DFT results

SnSi2 (P3m1, no. 156) by r2SCAN0 -> calculated smallest valence-to-conduction band gap at the same k-point 1.526 eV
InTe (C2/m, no. 12), in the InSe lattice by HSE06+D3(BJ) -> calculated smallest valence-to-conduction band gap at the same k-point 1.596 eV [measured: unstrained InTe (I4/mcm): band gap 0.22 eV (polycrystal, optical absorption)]